At the LDA level, Mo2S3Se3Ti in R3 (in the Zr2TiS3Se3 lattice) shows a net magnetic moment μ of 0.00 μB/atom.
According to SCAN+rVV10, AlCr2Fe in Pmmm (remark: doubtful) has a net magnetic moment μ of 0.19 μB/atom.
At the HSE06 level, Cu2MgTe4V in I-42m (in the MgCu2SnTe4 lattice) shows a net magnetic moment μ of 0.12 μB/atom.
At the HSE06 level, CoFeSiW in F-43m shows a net magnetic moment μ of 0.73 μB/atom.
According to HISS, Ni3Pb in Pm-3m (in the Pt3Pb lattice) has a net magnetic moment μ of 0.49 μB/atom.
At the LDA level, GeMn2Se4 in Cmmm (remark: not the ground state) shows a net magnetic moment μ of 0.00 μB/atom.
According to rSCAN, MnGa2 in P6/mmm has a net magnetic moment μ of 0.00 μB/atom.
At the optB86b-vdW level, LaCoNiAs2 in I-4m2 (-3% uniaxial strain along [001], other dimensions held) shows a net magnetic moment μ of 0.09 μB/atom.
According to PBEsol, O3RuSr in I4/mcm (under biaxial strain of +1% in the (110) plane, other dimensions fixed) has a net magnetic moment μ of 0.34 μB/atom. Experimentally, unstrained O3RuSr (orthorhombic perovskite, Pnma) has a saturation moment per atom of 0.28 μB.
At the r2SCAN+rVV10 level, RhSbV in F-43m (under 2.5 GPa) shows a net magnetic moment μ of 0.33 μB/atom.
According to AM05, wolframite-type NiO4W (remark: not the ground state) has a net magnetic moment μ of 0.33 μB/atom.
According to HSE06, O4TaV in I4_1md has a net magnetic moment μ of 0.33 μB/atom.
At the PBEsol+U level, FeO4Ta in I-4m2 ((001) biaxial strain, ε = -1.2%) shows a net magnetic moment μ of 0.00 μB/atom.
At the PBEsol+U level, MgVCl6 in R-3 shows a net magnetic moment μ of 0.12 μB/atom.
At the HSE06 level, L10 CoPt in P4/mmm shows a net magnetic moment μ of 1.28 μB/atom. Experiment gives CoPt (P4/mmm) a net moment of 1.2 μB/atom.
According to SOGGA11, Ce3NaRb2S6 in C2/m has a net magnetic moment μ of 0.25 μB/atom.
According to HSE06, CuMgO4Zn2 in Pmm2 has a net magnetic moment μ of 0.12 μB/atom.
At the r2SCAN+D3(BJ) level, CuC4N2H4Cl2 in C2/m (under 6 GPa) shows a net magnetic moment μ of 0.08 μB/atom.
At the HSE06 level, CdMn2TiO6 in R3 shows a net magnetic moment μ of 0.80 μB/atom.
At the HSE06 level, Br2Cl4K2Mn in I4/mmm ((001) biaxial strain, ε = +2.4%) shows a net magnetic moment μ of 0.33 μB/atom.
According to LDA, MnAl in Pm-3m has a net magnetic moment μ of 0.90 μB/atom.
At the r2SCAN level, DyVO4 in I41/amd shows a net magnetic moment μ of 0.83 μB/atom.
According to PBEsol, R-phase BiFeO3 ((10-10) biaxial strain, ε = -2%) has a net magnetic moment μ of 0.00 μB/atom. Experiment gives BiFeO3 (perovskite) a saturation moment per atom of 0.01 μB (in a saturating field, 5 K, weak ferromagnetism of canted antiferromagnet, epitaxial film, SQUID magnetometry).
At the LDA level, Co8NiRh in P4/m shows a net magnetic moment μ of 1.40 μB/atom.